Calculated properties

With DFT (PBEsol), we obtain for ScInSe2 in P63/mmc, #194 (+2% biaxial strain in the (0001) plane) a lowest Γ-point phonon frequency excluding acoustic modes (imaginary reported as negative) of 41.36 cm-1.

Calculations on C2HgN2S2 in P21/c, #14 with rVV10 yield a lowest Γ-point phonon frequency excluding acoustic modes (imaginary reported as negative) of 20.06 cm-1.

Calculations on LuCoSi in P4/nmm with SevenNet-0 (machine-learned potential) yield a lowest Γ-point phonon frequency excluding acoustic modes (imaginary reported as negative) of 86.27 cm-1.

With HSE06 hybrid DFT, we obtain for TiCuZnIn in Pmmm, #47 (remark: doubtful: it relaxed to a cell whose proportions differ from the given one's by over 8%) a lowest Γ-point phonon frequency excluding acoustic modes (imaginary reported as negative) of 73.38 cm-1.

With r2SCAN meta-GGA, we obtain for Gd3ScN in Pm-3m, #221 a lowest Γ-point phonon frequency excluding acoustic modes (imaginary reported as negative) of 94.63 cm-1.

With PET-OMat-S (machine-learned potential), we obtain for MgCdHgS3 in P3m1, #156 a lowest Γ-point phonon frequency excluding acoustic modes (imaginary reported as negative) of 29.64 cm-1.

Calculations on MoPtAl2 in P4/mmm, #123 (-1% biaxial strain in the (001) plane) with HSE06 hybrid DFT yield a lowest Γ-point phonon frequency excluding acoustic modes (imaginary reported as negative) of 98.60 cm-1.

Calculations on Na4AuBr2Cl in P2/m, #10 with r2SCAN meta-GGA yield a lowest Γ-point phonon frequency excluding acoustic modes (imaginary reported as negative) of 44.40 cm-1, a ⟨ε∞⟩ of 3.284 and a directionally averaged long-wavelength refractive index of 1.812.

Calculations on elpasolite Cs2LiLaCl6 in Fm-3m, #225 with DFT (PBEsol) yield a lowest Γ-point phonon frequency excluding acoustic modes (imaginary reported as negative) of 17.86 cm-1.

With rVV10, we obtain for Ti2Pt2S6TeSe in Cm a lowest Γ-point phonon frequency excluding acoustic modes (imaginary reported as negative) of 79.21 cm-1.

Calculations on In2SSe2 in C2/m, #12 with DFT (PBEsol) yield a lowest Γ-point phonon frequency excluding acoustic modes (imaginary reported as negative) of 37.53 cm-1.

Calculations on Ti2ZrNi in P4/mmm with HSE06 hybrid DFT yield a lowest Γ-point phonon frequency excluding acoustic modes (imaginary reported as negative) of 117.8 cm-1.

Calculations on rock-salt ZnO in Fm-3m (+0.5% uniaxial strain along [001]) with HSE06 hybrid DFT yield a lowest Γ-point phonon frequency excluding acoustic modes (imaginary reported as negative) of 217.6 cm-1.

With HSE06 hybrid DFT, we obtain for Cu2NiSiO4 in P2/m, #10 (+1.6% uniaxial strain along [001], other dimensions held) a lowest Γ-point phonon frequency excluding acoustic modes (imaginary reported as negative) of 108.2 cm-1.

Calculations on Ni5GeSn in P4/mmm, #123 with DFT (PBEsol) yield a lowest Γ-point phonon frequency excluding acoustic modes (imaginary reported as negative) of 114.5 cm-1, an ab-plane electron-phonon resistivity at 300 K of 23.39 micro-ohm cm, a 300 K lattice-scattering resistivity along c of 20.05 micro-ohm cm, an electron-phonon coupling strength λ of 0.156 and a mean free path of electrons at 300 K of 9.481 nm.

Calculations on Sn2PbSi in P3m1, #156 (at 1.5 GPa) with DFT (PBEsol) yield a lowest Γ-point phonon frequency excluding acoustic modes (imaginary reported as negative) of 17.53 cm-1.

Calculations on Rb2TeO3 in P321, #150 (-1.5% biaxial strain in the (0001) plane) with DFT (PBEsol) yield a lowest Γ-point phonon frequency excluding acoustic modes (imaginary reported as negative) of 59.43 cm-1.

Calculations on CaRh2GaSi in I4mm, #107 (at 15 GPa) with r2SCAN meta-GGA yield a lowest Γ-point phonon frequency excluding acoustic modes (imaginary reported as negative) of 172.0 cm-1.

Calculations on Zr3S5Te in P3m1, #156 with rVV10 yield a lowest Γ-point phonon frequency excluding acoustic modes (imaginary reported as negative) of 21.97 cm-1.

Calculations on C4F12P2 in P-1, #2 (at 0.5 GPa) with rVV10 yield a lowest Γ-point phonon frequency excluding acoustic modes (imaginary reported as negative) of 29.45 cm-1.

Calculations on Ti2Co2Cu in Immm, #71 (on the lattice of Ti2Co2Al) with DFT (PBEsol) yield a lowest Γ-point phonon frequency excluding acoustic modes (imaginary reported as negative) of 95.52 cm-1.

Calculations on Ti3C2N in P-3m1, #164 (+2.4% uniaxial strain along [1-100]) with GFN1-xTB (tight binding) yield a lowest Γ-point phonon frequency excluding acoustic modes (imaginary reported as negative) of 141.1 cm-1.

Calculations on Ge3SeS5 in P3m1, #156 (on the lattice of Pt3SeS5) with r2SCAN+D3(BJ) yield a lowest Γ-point phonon frequency excluding acoustic modes (imaginary reported as negative) of 41.81 cm-1.

With HSE06 hybrid DFT, we obtain for tetragonal WO3 in P4/ncc, #130 (+3% uniaxial strain along [110], other dimensions held) (remark: doubtful) a lowest Γ-point phonon frequency excluding acoustic modes (imaginary reported as negative) of -316.2 cm-1.

Calculations on Ge4SSeTe2 in R3m, #160 (-1.5% biaxial strain in the (0001) plane, other dimensions held) with DFT (PBEsol) yield a lowest Γ-point phonon frequency excluding acoustic modes (imaginary reported as negative) of 56.09 cm-1.

Calculations on La2Zr3Zn2 in R3m, #160 with DFT (PBEsol) yield a lowest Γ-point phonon frequency excluding acoustic modes (imaginary reported as negative) of 62.00 cm-1.

Calculations on Sr3Zn3BiAs2H3 in R3, #146 with DFT (PBEsol) yield a lowest Γ-point phonon frequency excluding acoustic modes (imaginary reported as negative) of 68.65 cm-1.

With r2SCAN meta-GGA, we obtain for Cs2MgGeTe4 in I-42m, #121 a lowest Γ-point phonon frequency excluding acoustic modes (imaginary reported as negative) of 40.10 cm-1.

With DFT (PBEsol), we obtain for Zr3TiO in Pm-3m, #221 a lowest Γ-point phonon frequency excluding acoustic modes (imaginary reported as negative) of 158.0 cm-1.

Calculations on chalcopyrite ZnSnP2 in I-42d (+1% biaxial strain in the (001) plane) with DFT (PBEsol) yield a lowest Γ-point phonon frequency excluding acoustic modes (imaginary reported as negative) of 80.27 cm-1, an average lattice thermal conductivity at 300 K of 36.85 W/m·K, a phonon thermal conductivity perpendicular to the c-axis at 300 K of 36.05 W/m·K, a c-axis κ_lat at 300 K of 38.45 W/m·K and an isotopically pure lattice thermal conductivity κ_pure at 300 K, averaged over x, y and z of 42.18 W/m·K. In the lab, unstrained ZnSnP2 (I-42d) shows a thermal conductivity of 4.2 W/(m K) (polycrystal, 300 K, flash thermal diffusivity).

With r2SCAN meta-GGA, we obtain for InGa2AlAs4 in I-42m, #121 a lowest Γ-point phonon frequency excluding acoustic modes (imaginary reported as negative) of 73.44 cm-1.

Calculations on CoPd3 in P4/mmm (+2% biaxial strain in the (001) plane) with DFT (PBEsol) yield a lowest Γ-point phonon frequency excluding acoustic modes (imaginary reported as negative) of 117.7 cm-1.